Calculated properties

Calculations on KCl3 (space group R-3m) with PBEsol+D3(BJ) yield an average volume per atom of 36.2 Å³ per atom.
Calculations on Ag4CuAl3 (space group P2/m) with SevenNet-0 (machine-learned potential) yield an average volume per atom of 16.3 Å³ per atom.
Calculations on In2PAs (space group No. 6) (+0.5% (100) biaxial strain) with PBEsol yield an average volume per atom of 26.9 Å³ per atom.
Calculations on Cu6Sn (space group R-3m) with r²SCAN yield an average volume per atom of 13.0 Å³ per atom.
With rev-vdW-DF2, we obtain for Sn2Zr2S5Se3 (space group No. 156) an average volume per atom of 23.9 Å³ per atom.
Calculations on Al2Rh3Fe (space group No. 123) (-0.8% (001) biaxial strain) with LDA yield an average volume per atom of 12.7 Å³ per atom.
With r²SCAN, we obtain for RbLiCuAs (space group P21/m) (+3% biaxial strain in the (001) plane) an average volume per atom of 26.2 Å³ per atom.
Calculations on Ni4YB (space group No. 191) (pressure: 10 GPa) with PBEsol yield an average volume per atom of 11.4 Å³ per atom.
Calculations on TaF4 (space group No. 139) with rVV10 yield an average volume per atom of 13.2 Å³ per atom.
With r²SCAN, we obtain for ZnPtTaLi (space group No. 216) an average volume per atom of 14.4 Å³ per atom.
With PBEsol, we obtain for SrCsCO3F (space group No. 187) (-2% (11-20) biaxial strain) an average volume per atom of 16.8 Å³ per atom.
With BEEF-vdW, we obtain for IrScBaO6 (space group No. 149) an average volume per atom of 16.2 Å³ per atom.
Calculations on Heusler SnCo2Mn with r²SCAN yield an average volume per atom of 13.2 Å³ per atom. When it is measured, the volume is 13.57 Å³/atom (diffraction).
Calculations on CoAu3Sn4 (space group P-3m1) with PET-OMat-S (machine-learned potential) yield an average volume per atom of 21.8 Å³ per atom.
Calculations on CSe2 (space group No. 136) (pressure: 0.5 GPa) with LDA yield an average volume per atom of 25.6 Å³ per atom.
Calculations on In (space group No. 194) with r²SCAN yield an average volume per atom of 26.4 Å³ per atom. In experiments on In (I4/mmm), the volume is 26.14 Å³/atom (diffraction).
Calculations on fergusonite LuNbO4 (space group C2/c) (-2% uniaxial strain along [010]) with PBEsol yield an average volume per atom of 11.6 Å³ per atom.
Calculations on HfLaSbO6 (space group No. 149) with BLYP yield an average volume per atom of 15.5 Å³ per atom.
Calculations on Ti2Pd2GaSb (space group Ama2) (at 2.5 GPa) with r²SCAN yield an average volume per atom of 18.2 Å³ per atom.
With PBEsol, we obtain for La4As2SbBi (space group No. 10) (uniaxial strain ∥ [100]: -2.4%) an average volume per atom of 31.0 Å³ per atom.
Calculations on Al4TlRh5 (space group No. 123) with PET-OMAD-S (machine-learned potential) yield an average volume per atom of 14.0 Å³ per atom.
With SevenNet-l3i5 (machine-learned potential), we obtain for Li2RbBrCl2 (space group No. 71) (uniaxial strain ∥ [010]: -1.6%) an average volume per atom of 25.3 Å³ per atom.
Calculations on Ba2PtO2F2 (space group I4/mmm) with MACE-MPA-0 (machine-learned potential) yield an average volume per atom of 18.0 Å³ per atom.
Calculations on AsS2 (space group C2/m) (+2% uniaxial strain along [010]) with optPBE-vdW yield an average volume per atom of 24.6 Å³ per atom.
Calculations on BiRh4P3S4 (space group No. 146) with PBEsol yield an average volume per atom of 16.0 Å³ per atom.
With PBEsol, we obtain for PdBaF5 (space group No. 71) (-0.5% (001) biaxial strain) an average volume per atom of 18.6 Å³ per atom.
Calculations on Ga3ZnAsTe4 (space group No. 1) with r²SCAN yield an average volume per atom of 28.9 Å³ per atom.
With PBEsol, we obtain for Bi2Te3 (space group No. 109) an average volume per atom of 36.1 Å³ per atom. Experiment gives Bi2Te3 (R-3m) a volume of 33.95 Å³/atom (diffraction).
Calculations on Mn2CSb (space group P63/mmc) with HSE06 (remark: doubtful) yield an average volume per atom of 15.8 Å³ per atom.
With PET-OMAD-S (machine-learned potential), we obtain for Ag5ZrSc4 (space group No. 123) an average volume per atom of 19.3 Å³ per atom.
With HSE06+D3, we obtain for bcc Ar (space group No. 229) (pressure: 4 GPa) an average volume per atom of 27.5 Å³ per atom.
With rVV10, we obtain for Bi2Te3-type In2Te3 (pressure: 0.5 GPa) an average volume per atom of 31.8 Å³ per atom. As measured, In2Te3 (F-43m) at ambient pressure has a volume of 35.18 Å³/atom (diffraction).